Simulation summary

r²SCAN predicts that Sr3MgSe2S2 in P4mm (superlattice with a 4 + 4 repeat) has a hole eff. mass (directional harmonic avg.) of 0.593 m_e.
GGA-PBEsol predicts that BaCaSi4 in P6/mmm (1 + 1 superlattice) (remark: doubtful: differences from other cells or methods may come from unequal k-meshes, smearings or other settings) has a compression modulus of 58 GPa.
PET-OMat-S (machine-learned potential) predicts that rock-salt HfN in Fm-3m has a volume of 12 Å^3/atom. In experiments on it, the volume is 11.53 Å³/atom (diffraction).
r²SCAN gives Gd2Ir3Rh3C2 in R-3m (2 + 2 superlattice) (remark: doubtful: it includes the strain energy of another functional's geometry) a formation energy from the elements of -0.4 eV per atom.
GGA-PBEsol predicts that Co3Ni3Pt2 in Pmmm (1 + 1 superlattice) has a magnetization M of 1.0 Bohr magnetons per atom.
GGA-PBEsol predicts that WC2 in R-3m has a formation energy from the elements of 1.0 eV per atom.
DFT-LDA gives W2CoIr in Pmma (superlattice with a 1 + 1 repeat) a density of states within about 0.4 eV of the Fermi energy of 0.832 states/eV per atom.
EV93 gives InAl2NAsP in Pc (superlattice with a 2 + 2 repeat) (remark: doubtful: so small a gap may close between the k-points) a threshold energy for strong absorption (10 per micrometer) of 2.623 eV, a R at 589 nm of 26.53 %, an optical constant n at 589 nm of 3.097, a k at 589 nm of 0.273, an optical constant n at 193 nm of 1.810 and a k at 193 nm of 2.414.